formula	space group	system	functional	remark	electron affinity [eV]	measured
Cd3HgTe4	Cm	(010) surface, 6.9 Å film	LDA	-	3.7	-
orthorhombic SnGeO4	Cmmm	(010) surface plane, 6.6 Å film	r2SCAN	-	6.2	-
LuN	Fm-3m	(001) surface, 9.5 Å film	PBE+rVV10L	-	3.1	-
orthorhombic Ge5Si	Imm2	(010) surface plane, 12.1 Å film, hydrogen-capped	PBE0@PBE	-	2.9	-
rhombohedral Ga2GeTe	R3m	(11-20) surface plane, 8.3 Å film	LDA	-	4.3	-
β-Ag2Te	-	(001) surface plane, 15.5 Å film	RPBE	-	3.9	-
galena (PbS)	-	(001) surface plane, 12.0 Å film	PBE	-	3.1	PbS (Fm-3m): electron affinity 4.6 eV (300 K)
monoclinic CdZnCl2Br2	Cm	2D sheet, 1 layer	PBE+D3(BJ)	-	3.7	-
HfSn2S6	-	2D sheet	revPBE	-	5.6	-
triclinic SnGeBi4Te8	P-1	2D sheet, 2 layers	SCAN	-	4.4	-
Si3H	-	2D sheet	r2SCAN	-	3.6	-
monoclinic ScSbSeTe2	Cm	2D sheet, 2 layers	optB88-vdW	doubtful	4.8	-
wurtzite LiCl	-	(10-10) surface plane, 10.2 Å film	HSE06	-	1.4	-
Rb4HCl3	P4/mmm	(110) surface, 9.7 Å film	PBEsol	-	0.9	-
rutile TiO2	-	(001) surface plane, 8.8 Å film	PBEsol	-	3.8	TiO2 (rutile, P42/mnm): electron affinity 3.9 eV (approximate)
rhombohedral ScFeCl6	R3	2D sheet, 1 layer	PBEsol	-	6.6	-
hexagonal CdS	-	(11-20) surface plane, 8.3 Å film	PBEsol+D3	-	4.0	CdS (P63mc): electron affinity 4.5 eV (approximate value)
orthorhombic Na5LiC6	Imm2	(010) surface plane, 18.2 Å film	r²SCAN+D3(BJ)-ATM	-	1.3	-
B3 AlSb	-	(110) surface plane, 11.0 Å film	MS2	-	4.3	electron affinity 3.6 eV (single crystal, (110) face, 300 K)
HfZrO4	P21/m	(010) surface, 7.1 Å film	PBE	-	2.2	-
InGaSe2	P-3m1	sheet, 2 layers	LDA	-	5.0	-
rhombohedral Sb2Se3	R-3m	2D sheet, 3 layers	rev-vdW-DF2	-	5.2	Sb2Se3 (Pnma): electron affinity 4.15 eV
monoclinic SnGeSe2	P21/m	2D sheet, 3 layers	SCAN	doubtful	3.5	-
trigonal GaAlN2	P3m1	(11-20) surface plane, 6.2 Å film	HSE06@PBE	-	3.1	-
SnPtSeS3	-	sheet	LDA	-	5.0	-
tetragonal Ba3ZnP2S	P4/mmm	(110) surface plane, 6.6 Å film	PBE	-	2.5	-
RbO	Immm	(100) surface, 6.2 Å film	r2SCAN	-	0.8	-
rhombohedral LaOF	R-3m	(0001) surface plane, 20.1 Å film	PW91	-	1.6	-
tetragonal HfTiO4	I-4m2	(100) surface plane, 5.9 Å film	PBE	-	4.1	-
rock salt SrSe	Fm-3m	(110) surface plane, 6.6 Å film	LDA	-	3.0	SrSe (Fm-3m): electron affinity 1.77 eV (temperature dependence of conductivity and thermionic emission)
LiAlO2	P41212	(001) surface, 11.0 Å film	PBEsol	-	2.5	-
rhombohedral MgPbSSe	R3m	(11-20) surface plane, 8.1 Å film	PBE0@PBE	-	2.7	-